Ge2Sb2SeTe4 (Cm) / PET-OMat-S (machine-learned potential) / mean atomic volume 31.6 Å3/atom
GdCuW2O8 (gadolinium copper tungsten oxide) (No. 2) / PBE+U / mean atomic volume 13.2 Å3/atom [expt.: volume 12.63 Å³/atom (diffraction)]
Mg6Sb3As (No. 166), at 2 GPa / r2SCAN meta-GGA / mean atomic volume 26.3 Å3/atom
Ta6ZrC7 (tantalum zirconium carbide) (No. 71) / r2SCAN+rVV10 / mean atomic volume 11.3 Å3/atom
Y3Sc2InN6 (yttrium scandium indium nitride) (No. 156) / PET-MAD-S 1.6 (machine-learned potential) / mean atomic volume 13.2 Å3/atom
Ag2Ga2SeS3 (P1), P1 order with 58% unlike pairs / MACE-MPA-0 (machine-learned potential) / mean atomic volume 23.3 Å3/atom
LuYNi2In (Amm2), +3% biaxial strain in the (100) plane / MACE-MPA-0 (machine-learned potential) / mean atomic volume 20.7 Å3/atom
Au4NCl (No. 119), at 8 GPa / DFT (PBEsol) / mean atomic volume 16.8 Å3/atom